At the DFT-r2SCAN level, Ca2YFe6P6 (I4/mmm) shows a largest local moment of 1.29 μB, a magnetic polarization J of 0.00 T, an absolute spin polarisation at the Fermi level of 0.00 % and an E(lowest non-FM order) − E(FM) of -15.4 meV per magnetic atom. At the r2SCAN+U level, WNiSiO6 (Cc) shows a largest local moment of 1.71 μB, a magnetic polarization J of 0.00 T and an E(lowest non-FM order) − E(FM) of -1 meV per magnetic atom. Experiment gives MnC4N6 (Pnnm) an ordered moment of 4.61 μB (for Mn, neutron powder diffraction). At the DFT-r2SCAN level, MnC4N6 (Pnnm) shows a largest local moment of 4.17 μB, a magnetic polarization J of 0.00 T and an E(lowest non-FM order) − E(FM) of -13 meV per magnetic atom. At the DFT-r2SCAN level, chromium indium silicide (Cr2InSi) (P-1) shows a largest local moment of 2.99 μB, a magnetic polarization J of 0.00 T and an absolute spin polarisation at the Fermi level of 0.00 %.